DFT results

Calculations on CdZnTe₂ in R3m (shear strain of +2.25% between the [1-100] and [0001] directions) with TASK yield a computed band gap Eg of 1.97 eV.

With PET-MAD-S 1.6+D3(BJ) (machine-learned potential), we obtain for B3 magnesium sulfide a mean atomic volume of 22.3 A^3/atom. As measured, MgS (Fm-3m) has a volume of 17.61 Å³/atom (diffraction).

With PET-MAD-S 1.6+D3(BJ) (machine-learned potential), we obtain for LaY2F3At6 in Cm a modulus of rigidity (Hill average) of 12.66 GPa, a polycrystalline Young's modulus (Hill) of 32.11 GPa, a frequency of the highest optical mode at Γ in the computed cell of 265.5 cm-1, a mixing enthalpy with respect to R3m LaFAt₂ and R3m YFAt₂ of 18.92 meV per atom and a Hill-averaged Poisson ratio of 0.268.

Calculations on Mn₂Pt₃ in I4/mmm with PBEsol (remark: not the ground state) yield a minimum optical phonon frequency ω_min at the Γ point (imaginary modes negative) of 71.25 cm-1.

Calculations on manganese thiogallate in I-4 (+3% biaxial strain in (001), no Poisson relaxation) with SevenNet-0 (machine-learned potential) yield a strain energy Es of 9.657 meV per atom and an average in-plane normal stress (+ tensile, − compressive) of 2.167 GPa.

With optPBE-vdW, we obtain for In₂PbGeTe₂ in Cm a mean atomic volume of 36.8 A^3/atom.

With r2SCAN, we obtain for Sc2Hf3N4 in P-3m1 an e-ph resistivity at room temperature (I ∥ ab) of 57.66 uOhm cm, a c-axis ρe-ph at room temperature of 50.33 uOhm cm, an electron-phonon mass enhancement parameter λ of 0.479 and an electronic mean free path at room temperature of 4.509 nm.

Calculations on LuTa₂Ge₂ in I4/mmm with r2SCAN yield an E_form of -0.53 eV per atom.